Calculated properties

| Compound | Space group | measured | Method | Result |
|---|---|---|---|---|
| Bi2Mg2Eu | P-3m1 | saturation moment per atom = 1.36 μB (trigonal CaAl2Si2-type, single crystal, 2 K, SQUID magnetometry) | r2SCAN meta-GGA | maximum local moment m_max 6.96 μB; saturation magnetization 0.00 T; energy advantage of parallel spin alignment over the best alternative arrangement -1 meV per magnetic atom |
| PaSe2Br | P21/m | - | optB86b-vdW | calculated E_gap 0.22 eV |